Computed values

Pd3AgCoIn (No. 156) was studied in MACE-MPA-0 (machine-learned potential), where its lowest zone-center optical phonon frequency (negative if imaginary) equals 71.14 cm⁻¹.
LiAsO2 (No. 99) (cell parameters taken from LiSbO2) was studied in PBE, where its calculated band gap E_g equals 1.17 eV.
Within PBE, Zr4Ti2NbMoSi8 (No. 8) (-1.6% uniaxial deformation along [010]) is found to have a lattice parameter a of 10.35 angstrom, a length of lattice vector b of 7.358 angstrom, a c-axis lattice parameter of 8.542 angstrom, a ρ of 5.588 g/cm³, an average distance from each atom to its closest neighbor of 2.530 angstrom and a shortest Mo nearest-neighbour distance of 2.644 angstrom.
Li2O (No. 224) was studied in r2SCAN, where its calculated direct band gap equals 3.780 eV.
AgNi (No. 156) was studied in vdW-DF-cx, where its D(E) averaged from about 0.2 eV below to about 0.2 eV above E_F equals 1.155 states/eV per atom, its Fermi velocity averaged over the Fermi surface equals 2.449 10⁵ m/s, its near-E_F spin polarization equals -66.48 % and its largest on-site spin moment equals 0.531 μ_B.
Within PBE, tetragonal CsPb2Cl5 (2 GPa) is found to have a cell volume per atom of 28.1 Å³ per atom. As measured, CsPb2Cl5 (I4/mcm) at ambient pressure has a volume of 30.19 Å³/atom (223 K, diffraction).
ordered Si0.5Sn0.5 (No. 8) (-3% uniaxial deformation along [010]) was studied in PBE, where its calculated band gap E_g equals 0.00 eV.
Within PET-OMat-S (machine-learned potential), MnSnO3 (R3c) (remark: without LO-TO splitting) is found to have a highest Γ-point phonon frequency of 628 cm⁻¹.